DFT results

With LDA+U, we obtain for TeSiO4 in Cmmm (on the lattice of TeGeO4) a calculated smallest direct gap of 1.115 eV. Calculations on In4GaAlN6 (indium gallium aluminum nitride) in Cm, monoclinic with DFT-HSE06 yield a calculated smallest direct gap of 1.708 eV. Calculations on Cu3NbSe2S2 in Cmm2, orthorhombic (-0.5% (001) biaxial strain) with DFT-HSE06 yield a calculated smallest direct gap of 2.893 eV. Calculations on delafossite copper indium oxide in R-3m, rhombohedral with DFT-PBE yield a calculated smallest direct gap of 0.757 eV. With DFT-PBE, we obtain for Pb3HgTe4 in R3m a calculated smallest direct gap of 0.537 eV. Calculations on alpha-MgCl2 in R-3m with r2SCAN+rVV10 yield a calculated smallest direct gap of 6.377 eV. As measured, it has a band gap of 7.5 eV (estimated from Cl K X-ray emission and absorption spectra). Calculations on BaCaTi2O6 in P4/mmm (at 3 GPa) with optB88-vdW yield a calculated smallest direct gap of 1.899 eV. With HSE06@PBE, we obtain for Na2HCl in R-3m, rhombohedral (biaxially strained by +1% in the (10-10) plane, cell otherwise fixed) a calculated smallest direct gap of 5.056 eV. With PW91, we obtain for a sheet of MoS2 (molybdenum disulfide) (uniaxially strained in-plane by -0.8%, normal to a shortest lattice vector) a calculated smallest direct gap of 1.714 eV. With HSE06@PBE, we obtain for SnGe2O6 in C2, monoclinic (same cell size and shape as SnSi2O6) a calculated smallest direct gap of 4.450 eV. Calculations on In3PAs2 in P63mc with LAK yield a calculated smallest direct gap of 0.891 eV. In the lab, In3PAs2 (alloy, F-43m) shows a band gap of 0.7 eV (0 K, transmission edge and photoluminescence). With DFT (LDA), we obtain for Ga3AlAs4 in Cm (-1.5% biaxial strain in the (010) plane) a calculated smallest direct gap of 0.609 eV. In experiments on Ga0.75Al0.25As (alloy, F-43m), the band gap is 1.81 eV (film, 300 K, direct, reflectivity).